ZrNi4In [F-43m], (110) surface, no spin by PBEsol => vacuum work function 4.4 eV
PdGa26As27 [F-43m] by r2SCAN => formation energy per atom -0.4 eV per atom
InNbF6 [Fm-3m] by HSE06 => average volume per atom 27 Å3/atom
LaZn3In [Cmme] by r²SCAN+rVV10 => B_0 76 GPa
TlCaI3 [Cmcm] by a hybrid's calculation of manganese's light (HSE06 ΔSCF on r²SCAN+U's structure, scaled to measurement) => emission energy E_em of Mn²⁺ 2.07 eV
HfTiC2 [R-3m] by r2SCAN => computed E_g 0.0 eV
GeAs4Te7 [P-3m1] by optB86b-vdW => average volume per atom 28 Å3/atom
SrGeTeO6 [P312] by r²SCAN+rVV10 => average volume per atom 13 Å3/atom [experimental value: volume = 13.34 Å³/atom (diffraction)]
Rb2HfF6 (rubidium hexafluorohafnate(IV)) [P-3m1] by G₀W₀@r²SCAN, before the exciton => computed G0W0 band gap without excitonic effects 11.91 eV
defect chalcopyrite cobalt thiogallate by r²SCAN+rVV10 => shear modulus 32 GPa, modulus of elasticity 80 GPa
Li2MnO2 [P-3m1], neutral O vacancy by r²SCAN+U => net magnetic moment of the vacancy supercell relative to the pristine supercell 0.00 Bohr magnetons
Mg4GeSi [R-3m] by HSE06 => computed E_g 0.5 eV
SrLa2Rh4Ge3 [P-4m2] by r2SCAN => total magnetic moment per atom 0.0 μB per atom
SrLaNiTaO6(001) [Cm] by r²SCAN+U => surface energy σ 1.3 J/m^2
Bi2NiMnO6 [P21/c] by r2SCAN => total magnetic moment per atom 0.5 μB per atom [experimental value: Bi2NiMnO6 (C2): saturation moment per atom = 0.4 μB (bulk)]
La3RuGe3(021) [Cmcm] by r2SCAN => surface energy σ 0.8 J/m^2